DFT results

| crystal | symmetry | case | theory | remark | calculated Eg^dir [eV] | lab value |
|---|---|---|---|---|---|---|
| CsLiAu2Cl6 | I-4m2 | at 1.5 GPa | DFT-r2SCAN | doubtful | 0.266 | - |
| cubic Ba2ZrPbO6 | Fm-3m, No. 225 | - | LAK | - | 2.821 | - |
| LiNbO3-type ZnSnO3 | R3c, No. 161 | - | PBE0@PBE | - | 3.807 | band gap = 3.4 eV |
| trigonal Sr4Nb2O9 | P-3m1, No. 164 | - | SCAN | - | 3.504 | - |
| monoclinic ordered W0.75Mo0.25S0.75Se1.25 | Cm, No. 8 | +1.6% equibiaxial strain in (100) | SCAN | - | 1.451 | - |
| rhombohedral LiNbF3 | R-3, No. 148 | - | LDA+U | doubtful: the gap is so narrow that the bands may be crossed or inverted | 0.161 | - |
| Hf3GeO8 | P-42m | on the lattice of Hf3ZrO8 | PBE0 | - | 6.469 | - |
| tetragonal BaTiO2S | P4/mmm, No. 123 | - | GW (G0W0@PBE) | - | 1.724 | - |
| rhombohedral In2CS | R3m, No. 160 | - | DFT-HSE06 | - | 0.542 | - |
| AlBN2 | R3m | +2% biaxial strain in the (0001) plane | WC | - | 3.942 | - |
| YTaO4 | P-4m2 | at 8 GPa | DFT-PBEsol | - | 2.801 | YTaO4 (C2/c) at ambient pressure: band gap = 5.0 eV (transmittance) |
| monoclinic TiGeO4 | P2_1/c, No. 14 | uniaxial strain ε = -4.5% along [100] | HSEsol | - | 3.309 | - |